Calculated properties

formula, symmetry, case, theory, remark, result, measured
Sr3ScRhO6, R-3c, Sr 3d5/2 core level, HSE06 hybrid DFT, -, binding energy from the valence band top 130.37 eV, -
Li2Si2O5, Ccc2, -, r2SCAN meta-GGA, -, elastic constant (C44) 40.7 GPa; elastic constant (C55) 68.4 GPa; elastic constant (C66) 58.0 GPa, -
PtCa6O8, Fm-3m, conduction-band electrons, r2SCAN+SOC, -, Seebeck coefficient at 600 K (doping 1e+18 per cm³) -652 μV/K; Seebeck coefficient at 600 K (doping 1e+19 per cm³) -454 μV/K; Seebeck coefficient at 600 K (doping 1e+20 per cm³) -260 μV/K; Seebeck coefficient at 600 K (doping 1e+21 per cm³) -94 μV/K, -
AlAgGeTe4, I-4, T/K = 300, r2SCAN+rVV10, -, lattice thermal conductivity 2.5 W/(m K); isotopically pure lattice thermal conductivity 2.5 W/(m K); lattice thermal conductivity in 100 nm grains 1.5 W/(m K); lattice thermal diffusivity 1.9 mm²/s; isochoric heat capacity 1.28 MJ/(m³ K); heat capacity weighted anharmonic linewidth percent of frequency 1.5, -
orthorhombic SiS2, -, -, r2SCAN+rVV10, without LO-TO splitting, top optical phonon 623 cm⁻¹, "highest zone-centre phonon = 630 cm⁻¹ (bulk chain structure of edge-sharing tetrahedra, Raman)"
VBaKO4, Pnma, -, r2SCAN meta-GGA, has imaginary modes, static permittivity 11.2, -
CuInSiS4, I-4, -, r2SCAN meta-GGA, signs depend on the cell's orientation, ions' part of the Pockels coefficient (r51) -0.01 pm/V; ions' part of the Pockels coefficient (r13) 0.21 pm/V; ions' part of the Pockels coefficient (r63) -1.76 pm/V; ions' part of the Pockels coefficient (r41) -1.41 pm/V, -
PdK2As2, Cmcm, hole carriers, r2SCAN+SOC, "The undoped crystal's own electrons and holes change the coefficient by 10 μV/K or more up to 10¹⁸ per cm³ at 600 K and up to 10¹⁹ at 900 K, and the second set's often at heavier doping and lower temperature too. Those values hang on the gap, and on giving electrons and holes the same relaxation time. r2SCAN usually makes a gap too narrow. HSE06 gives these bands a gap of 1.53 eV", Seebeck coefficient at 900 K (doping 1e+18 per cm³) 140 μV/K; Seebeck coefficient at 900 K (doping 1e+19 per cm³) 412 μV/K; Seebeck coefficient at 900 K (doping 1e+20 per cm³) 312 μV/K; Seebeck coefficient at 900 K (doping 1e+21 per cm³) 105 μV/K, -
Na2SiO3, Cmc21, -, r2SCAN meta-GGA, -, nearest neighbours (Si–O) 1.60 Å; nearest neighbours (Na–O) 2.29 Å, -
stannite ZnCu2GeS4, I-42m, conduction-band electrons, HSE06+SOC, -, highest power factor over relaxation time (300 K) 4.8 ×10¹⁰ W/(m K² s); highest power factor over relaxation time (600 K) 15 ×10¹⁰ W/(m K² s); highest power factor over relaxation time (900 K) 28 ×10¹⁰ W/(m K² s), -
AuNa2, I4/mcm, hole carriers, r2SCAN+SOC, "The undoped crystal's own electrons and holes change the coefficient by 10 μV/K or more up to 10²¹ per cm³ at 300 K, up to 10²¹ at 600 K and up to 10²¹ at 900 K, and the second set's often at heavier doping and lower temperature too. Those values, of which some even have their sign reversed, hang on the overlap, and on giving electrons and holes the same relaxation time. r2SCAN can close a real gap", Seebeck coefficient at 900 K (doping 1e+18 per cm³) -5 μV/K; Seebeck coefficient at 900 K (doping 1e+19 per cm³) -5 μV/K; Seebeck coefficient at 900 K (doping 1e+20 per cm³) -5 μV/K; Seebeck coefficient at 900 K (doping 1e+21 per cm³) -6 μV/K, -
matlockite-type NdOCl, -, hole carriers, r2SCAN+SOC, -, highest power factor over relaxation time (300 K) 34 ×10¹⁰ W/(m K² s); highest power factor over relaxation time (600 K) 50 ×10¹⁰ W/(m K² s); highest power factor over relaxation time (900 K) 57 ×10¹⁰ W/(m K² s), -